Ca₂BaF₆ (P-3m1, No. 164) | DFT (PBEsol) | V/N: 15.4 Å³ per atom
Al₂Ti (Fm-3m, No. 225), lattice parameters set to PtAl₂ values | DFT (PBE) (remark: without LO-TO splitting) | highest phonon wavenumber at q = 0 (without LO–TO splitting): 379 cm^-1
Ni₂Pd₃CoFe₂ (Pmmm, No. 47), ε_biax = +3% in the (100) plane | DFT (LDA) | V/N: 12.2 Å³ per atom
BaNa₂NBr (P4/mmm, No. 123), ε_biax = +2% in the (110) plane | DFT (PBEsol) | a: 4.814 Å | c: 5.496 Å | density: 3.615 g/cm^3 | mean NN distance: 2.665 Å | shortest bond length from Ba to its first coordination sphere: 2.748 Å | largest Ba–ligand distance in the first coordination shell: 2.748 Å
ZnO (F-43m, No. 216) | PET-OMat-S+D3(BJ) (machine-learned potential) | arithmetic mean of the Voigt and Reuss shear moduli: 38.89 GPa | VRH Young's modulus: 106.5 GPa | elastic constant C11: 161.4 GPa | elastic constant C12: 122.0 GPa | elastic constant C44: 61.15 GPa [measured: ZnO (P63mc): shear modulus 45.5 GPa (298 K, isotropic average from single-crystal elastic constants), Young's modulus 122 GPa (single crystal)]
TaP (I4₁md, No. 109), under +1.12% shear between [100] and [001] | DFT (PBEsol) | mean NN distance: 2.506 Å | shortest bond length from P to its first coordination sphere: 2.501 Å | largest P–ligand distance in the first coordination shell: 2.521 Å
LaB6 (Pm-3m) | DFT (r2SCAN) (remark: without LO-TO splitting) | highest phonon wavenumber at q = 0 (without LO–TO splitting): 1266 cm^-1 [measured: highest zone-centre phonon 1234 cm⁻¹ (powder, Raman scattering)]
ZnCd₂Cl₆ (C2/m, No. 12) | PET-OMat-S+D3(BJ) (machine-learned potential) | formation energy from the elements: -1.34 eV atom⁻¹